Q: What does PBEsol give for F_O (next to 5 Mg and 1 Zn) in Mg5ZnO6 (#12) (sublattice concentration 1/12)?
A: The calculated largest eigenvalue gap in the neighborhood of the Fermi level is 2.780 eV and the calculated highest occupied to lowest unoccupied eigenvalue gap is 0.000 eV.

Task: estimate the Stillinger-Weber (force field) result for ordered Cd0.2Zn0.8S0.8Te0.2 (#160) (remark: without LO-TO splitting).
Answer: highest phonon wavenumber at q = 0 (without LO–TO splitting) 447 cm-1

Q: What does MACE-MPA-0 (machine-learned potential) give for wolframite-type ScTaO4(010) (17.0 Å thick film)?
A: The E_surf is 0.77 J/m².

Q: What does PBEsol give for Zn3S2Se (#44)?
A: The ΔEf is -0.77 eV atom⁻¹.

Q: What does rev-vdW-DF2 give for Se_As in InAs (sublattice concentration 1/16)?
A: The calculated highest occupied to lowest unoccupied eigenvalue gap is 0.000 eV.

Q: What does LDA give for TiNbAl6 (Cmmm)?
A: The D(E) averaged from about 0.4 eV below to about 0.4 eV above EF is 0.339 states/eV per atom.

Task: estimate the LDA result for O_N (site 1 of 3) in Al2NP (#156) (sublattice concentration 1/9).
Answer: substitution energy -1.79 eV

Task: estimate the PBE+D3 result for the (010) surface of chalcostibite CuSbS2 (Pnma) (9.6 Å film).
Answer: calculated direct band gap 1.014 eV
As measured, bulk CuSbS2 (orthorhombic chalcostibite, Pnma) has a smallest direct gap of 1.41 eV (powder, UV-VIS-NIR diffuse reflectance).

Q: What does r2SCAN give for Cd substituting for Cu in stannite Cu2MnSnS4 (I-42m) (1 in 8)?
A: The D(E) averaged from about 0.4 eV below to about 0.4 eV above EF is 0.146 states/eV per atom, the spin polarization around the Fermi energy is -54.67 %, the M_tot per cell is 19.02 μB and the largest on-site spin moment is 3.978 μB.

Q: What does r2SCAN give for Cs2CrFeCl6 (#12)?
A: The largest on-site spin moment is 3.417 μB.

Task: estimate the WC result for neutral Va_Ga (site 2 of 3) in InGa3Al2N6 (#156) (simulation box of 36 atoms) (remark: doubtful: the moment doesn't fit the electron count, so bands are partly filled on this k-mesh).
Answer: M_tot per cell 2.878 μB and largest on-site spin moment 0.683 μB

Task: estimate the TPSS result for Sb_Nb in NbVN2 (#25) (with 25% antimony) (remark: doubtful: the average over energy may be far from the value at the Fermi level itself, and can even change the other way).
Answer: D(E) averaged from about 0.4 eV below to about 0.4 eV above EF 0.226 states/eV per atom

Q: What does r2SCAN give for HfTiGe2O8 (I-4m2)?
A: The calculated energy band gap is 3.11 eV.

Q: What does PBEsol give for Ag substituting for Zn (next to 3 S and 1 Te) in Zn6S4TeSe (R3) (1 in 12)?
A: The substitution energy is 1.85 eV.

Task: estimate the SevenNet-0 (machine-learned potential) result for neutral Nb_Y (site 1 of 2) in ordered YTa0.5Nb0.5O4 (#5) (24-atom supercell, referenced to the pure elements).
Answer: formation energy E_f 5.36 eV

Task: estimate the PET-OMat-S (machine-learned potential) result for Ni substituting for Co (14-fold site) in Ru2Co3Si5 (P4/mmm) (1 in 12).
Answer: substitution energy 0.27 eV